Calculated properties

PdPrSb<sub>2</sub> in P4/nmm, #129 by r²SCAN+rVV10 → volume per atom 24.9 Å³/atom; vs measured: volume 24.59 Å³/atom (diffraction)
AlBe<sub>2</sub>Nb<sub>2</sub> in Fdd2, #43 by r²SCAN → volume per atom 13.5 Å³/atom
Pr2MgAu4Hg2 in R-3m by r²SCAN → volume per atom 22.8 Å³/atom
zinc-blende HPd by r²SCAN → volume per atom 9.4 Å³/atom; vs measured: HPd (Fm-3m): volume 8.52 Å³/atom (diffraction)
CdO<sub>6</sub>SrTe<sub>2</sub> in P1, #1 by r²SCAN → volume per atom 16.0 Å³/atom
SrCaNi2P2 in P-6m2 by r²SCAN → volume per atom 18.8 Å³/atom
H<sub>2</sub>O<sub>3</sub>V in Amm2, #38 by r²SCAN+rVV10 → volume per atom 8.3 Å³/atom
BHSc in R-3m, #166 by r²SCAN → volume per atom 9.4 Å³/atom
IrO<sub>4</sub>Rh in I4<sub>1</sub>md, #109 by r²SCAN → volume per atom 10.5 Å³/atom
γ-GaSe in R3m by r²SCAN → volume per atom 25.7 Å³/atom; vs measured: GaSe (P63/mmc): volume 24.13 Å³/atom (diffraction)
BaFH in P4/nmm, #129 by r²SCAN+rVV10 → volume per atom 17.2 Å³/atom
Cl<sub>5</sub>SrTl<sub>3</sub> in Cm, #8 by r²SCAN+rVV10 → volume per atom 28.9 Å³/atom
MgTiPd2 in Fm-3m by r²SCAN → volume per atom 15.6 Å³/atom
F<sub>6</sub>MgPb<sub>2</sub> in P-3m1, #164 by r²SCAN+rVV10 → volume per atom 12.8 Å³/atom
Be<sub>2</sub>F<sub>5</sub>Rb in P321, #150 by r²SCAN → volume per atom 14.4 Å³/atom; vs measured: Be2F5Rb (P1): volume 14.31 Å³/atom (diffraction)
SrPd2P2 in P4/mmm by r²SCAN → volume per atom 17.9 Å³/atom; vs measured: SrPd2P2 (I4/mmm): volume 17.48 Å³/atom (diffraction)
HgIn<sub>5</sub>Pt<sub>6</sub> in P-6m2, #187 by r²SCAN+rVV10 → volume per atom 20.3 Å³/atom
Br<sub>2</sub>O<sub>2</sub>W in Cc, #9 by r²SCAN+rVV10 → volume per atom 22.2 Å³/atom
Cu<sub>3</sub>P<sub>8</sub>Si<sub>5</sub> in Pmm2, #25 by r²SCAN → volume per atom 17.8 Å³/atom
AgLaSb<sub>2</sub> in P4/nmm, #129 by r²SCAN → volume per atom 26.9 Å³/atom
KTa2S4 in P2/m by r²SCAN+rVV10 → volume per atom 22.4 Å³/atom
Al<sub>2</sub>Na<sub>2</sub>O<sub>7</sub>Sb<sub>2</sub> in P-3m1, #164 by HSE06 → volume per atom 16.0 Å³/atom
As2S3 in P21 by r²SCAN+rVV10 → volume per atom 25.0 Å³/atom; vs measured: As2S3 (P21/c): volume 23.14 Å³/atom (diffraction)
Cl<sub>11</sub>Hg<sub>5</sub>Tl in C2/m, #12 by r²SCAN+rVV10 → volume per atom 26.7 Å³/atom; vs measured: volume 27.67 Å³/atom (diffraction)